First-principles data

| Crystal | Space group | Method | Result | measured |
|---|---|---|---|---|
| Tl3AsS3 | R3m | r2SCAN+rVV10 | pressure shift rate of the highest-frequency vibrational mode 2.9 cm-1/GPa; Grüneisen parameter of the highest-frequency mode 0.21; γ_min for phonon modes with ω ≥ 50 cm-1 0.16; bulk modulus 26 GPa | - |
| Li4Ga3Si3O12Br | P-43n | DFT (r2SCAN) | pressure shift rate of the highest-frequency vibrational mode 4.0 cm-1/GPa; Grüneisen parameter of the highest-frequency mode 0.23; γ_min for phonon modes with ω ≥ 50 cm-1 -0.8; bulk modulus 59 GPa | - |
| ScYO3 | P6_3cm | DFT (r2SCAN) | pressure shift rate of the highest-frequency vibrational mode 5.3 cm-1/GPa; Grüneisen parameter of the highest-frequency mode 1.21; γ_min for phonon modes with ω ≥ 50 cm-1 -0.1; bulk modulus 162 GPa | - |
| Ca4LiB3N6 | Im-3m | DFT (r2SCAN) | pressure shift rate of the highest-frequency vibrational mode 8.0 cm-1/GPa; Grüneisen parameter of the highest-frequency mode 0.42; γ_min for phonon modes with ω ≥ 50 cm-1 -0.01; bulk modulus 92 GPa | - |
| cubic perovskite TiLaO3 | - | r2SCAN+U | pressure shift rate of the highest-frequency vibrational mode 6.9 cm-1/GPa; Grüneisen parameter of the highest-frequency mode 2.07; γ_min for phonon modes with ω ≥ 50 cm-1 0.76; bulk modulus 189 GPa | - |
| CuPt-ordered Ga0.5Al0.5As | - | DFT (r2SCAN) | pressure shift rate of the highest-frequency vibrational mode 5.8 cm-1/GPa; Grüneisen parameter of the highest-frequency mode 1.17; γ_min for phonon modes with ω ≥ 50 cm-1 -1.1; bulk modulus 74 GPa | - |
| CuSiO3 | Pmma | r2SCAN+rVV10 | pressure shift rate of the highest-frequency vibrational mode 3.5 cm-1/GPa; Grüneisen parameter of the highest-frequency mode 0.15; γ_min for phonon modes with ω ≥ 50 cm-1 -0.86; bulk modulus 47 GPa | - |
| BaBe2(BO3)2 | Fddd | DFT (r2SCAN) | pressure shift rate of the highest-frequency vibrational mode 5.2 cm-1/GPa; Grüneisen parameter of the highest-frequency mode 0.31; γ_min for phonon modes with ω ≥ 50 cm-1 -0.32; bulk modulus 82 GPa | - |
| half-Heusler SnAuMg | F-43m | DFT (r2SCAN) | pressure shift rate of the highest-frequency vibrational mode 5.5 cm-1/GPa; Grüneisen parameter of the highest-frequency mode 2.12; γ_min for phonon modes with ω ≥ 50 cm-1 2.12; bulk modulus 80 GPa | - |
| barium monoferrite (Fe2BaS4) | I4/m | DFT (r2SCAN) | pressure shift rate of the highest-frequency vibrational mode 7.7 cm-1/GPa; Grüneisen parameter of the highest-frequency mode 0.59; γ_min for phonon modes with ω ≥ 50 cm-1 0.0; bulk modulus 31 GPa | - |
| Ta2NiBa3O9 | P-3m1 | r2SCAN+U | pressure shift rate of the highest-frequency vibrational mode 6.2 cm-1/GPa; Grüneisen parameter of the highest-frequency mode 1.17; γ_min for phonon modes with ω ≥ 50 cm-1 0.44; bulk modulus 154 GPa | - |
| G-phase Al12Mn | - | DFT (r2SCAN) | pressure shift rate of the highest-frequency vibrational mode 7.5 cm-1/GPa; Grüneisen parameter of the highest-frequency mode 1.68; γ_min for phonon modes with ω ≥ 50 cm-1 0.8; bulk modulus 81 GPa | - |
| MgY2Se4 | Fd-3m | r2SCAN+rVV10 | pressure shift rate of the highest-frequency vibrational mode 10.9 cm-1/GPa; Grüneisen parameter of the highest-frequency mode 2.46; γ_min for phonon modes with ω ≥ 50 cm-1 -0.6; bulk modulus 58 GPa | - |
| AlMgY | P-62m | DFT (r2SCAN) | pressure shift rate of the highest-frequency vibrational mode 8.0 cm-1/GPa; Grüneisen parameter of the highest-frequency mode 1.56; γ_min for phonon modes with ω ≥ 50 cm-1 1.0; bulk modulus 60 GPa | - |
| NbTi4C4 | I4/m | DFT (r2SCAN) | pressure shift rate of the highest-frequency vibrational mode 2.7 cm-1/GPa; Grüneisen parameter of the highest-frequency mode 0.90; γ_min for phonon modes with ω ≥ 50 cm-1 0.8; bulk modulus 221 GPa | - |
| Bi2MoO6 | Pca21 | DFT (r2SCAN) | pressure shift rate of the highest-frequency vibrational mode 2.6 cm-1/GPa; Grüneisen parameter of the highest-frequency mode 0.13; bulk modulus 46 GPa | - |
| FeTiSb | F-43m | DFT (r2SCAN) | pressure shift rate of the highest-frequency vibrational mode 4.2 cm-1/GPa; Grüneisen parameter of the highest-frequency mode 1.61; γ_min for phonon modes with ω ≥ 50 cm-1 1.61; bulk modulus 101 GPa | - |
| ordered In0.125Al0.875N | Cm | DFT (r2SCAN) | pressure shift rate of the highest-frequency vibrational mode 4.6 cm-1/GPa; Grüneisen parameter of the highest-frequency mode 1.21; γ_min for phonon modes with ω ≥ 50 cm-1 -0.4; bulk modulus 199 GPa | - |
| 1T'-TaTe2 | C2/m | r2SCAN+rVV10 | pressure shift rate of the highest-frequency vibrational mode 2.4 cm-1/GPa; Grüneisen parameter of the highest-frequency mode 0.37; γ_min for phonon modes with ω ≥ 50 cm-1 0.37; bulk modulus 36 GPa | - |
| rocksalt BiHo | - | r2SCAN+rVV10 | pressure shift rate of the highest-frequency vibrational mode 4.0 cm-1/GPa; Grüneisen parameter of the highest-frequency mode 2.10; γ_min for phonon modes with ω ≥ 50 cm-1 2.1; bulk modulus 62 GPa | - |
| SnAg2BaSe4 | I222 | r2SCAN+rVV10 | pressure shift rate of the highest-frequency vibrational mode 5.0 cm-1/GPa; Grüneisen parameter of the highest-frequency mode 0.72; γ_min for phonon modes with ω ≥ 50 cm-1 -0.19; bulk modulus 34 GPa | - |
| Sc3P | Pnma | DFT (r2SCAN) | pressure shift rate of the highest-frequency vibrational mode 5.5 cm-1/GPa; Grüneisen parameter of the highest-frequency mode 1.27; γ_min for phonon modes with ω ≥ 50 cm-1 -0.6; bulk modulus 76 GPa | - |
| MgTiRh4Zn2 | P4/mmm | DFT (r2SCAN) | pressure shift rate of the highest-frequency vibrational mode 3.3 cm-1/GPa; Grüneisen parameter of the highest-frequency mode 1.85; γ_min for phonon modes with ω ≥ 50 cm-1 1.2; bulk modulus 182 GPa | - |
| orthorhombic FeSi2 | - | DFT (r2SCAN) | pressure shift rate of the highest-frequency vibrational mode 4.4 cm-1/GPa; Grüneisen parameter of the highest-frequency mode 1.64; γ_min for phonon modes with ω ≥ 50 cm-1 0.95; bulk modulus 196 GPa | bulk modulus 243.5 GPa |
| BeZn3S4 | I-42m | DFT (r2SCAN) | pressure shift rate of the highest-frequency vibrational mode 11.0 cm-1/GPa; Grüneisen parameter of the highest-frequency mode 1.77; γ_min for phonon modes with ω ≥ 50 cm-1 -0.4; bulk modulus 83 GPa | - |
| alpha-CdP2 | - | DFT (r2SCAN) | pressure shift rate of the highest-frequency vibrational mode 6.5 cm-1/GPa; Grüneisen parameter of the highest-frequency mode 0.87; γ_min for phonon modes with ω ≥ 50 cm-1 -0.8; bulk modulus 62 GPa | - |
| Aurivillius-phase SrBi2Ta2O9 | Cmc21 | DFT (r2SCAN) | pressure shift rate of the highest-frequency vibrational mode 7.8 cm-1/GPa; Grüneisen parameter of the highest-frequency mode 0.70; bulk modulus 83 GPa | - |
| L12-ordered Pt3Co | - | DFT (r2SCAN) | pressure shift rate of the highest-frequency vibrational mode 2.1 cm-1/GPa; Grüneisen parameter of the highest-frequency mode 2.56; γ_min for phonon modes with ω ≥ 50 cm-1 2.5; bulk modulus 243 GPa | - |
| MnB4 | Pnnm | DFT (r2SCAN) | pressure shift rate of the highest-frequency vibrational mode 3.7 cm-1/GPa; Grüneisen parameter of the highest-frequency mode 1.04; γ_min for phonon modes with ω ≥ 50 cm-1 0.61; bulk modulus 273 GPa | MnB4 (monoclinic, Peierls-distorted, P21/c): bulk modulus 254 GPa (synchrotron powder X-ray diffraction in diamond anvil cell) |
| chalcopyrite CuTlS2 | I-42d | DFT (r2SCAN) | pressure shift rate of the highest-frequency vibrational mode 8.0 cm-1/GPa; Grüneisen parameter of the highest-frequency mode 1.77; γ_min for phonon modes with ω ≥ 50 cm-1 -1.0; bulk modulus 64 GPa | - |
| Ru2Ba5O10 | C222_1 | DFT (r2SCAN) | pressure shift rate of the highest-frequency vibrational mode 5.5 cm-1/GPa; Grüneisen parameter of the highest-frequency mode 0.61; γ_min for phonon modes with ω ≥ 50 cm-1 -0.2; bulk modulus 82 GPa | - |
| AlNa3K6Sb4 | P6_3/mmc | r2SCAN+rVV10 | pressure shift rate of the highest-frequency vibrational mode 11.1 cm-1/GPa; Grüneisen parameter of the highest-frequency mode 0.66; γ_min for phonon modes with ω ≥ 50 cm-1 0.5; bulk modulus 20 GPa | - |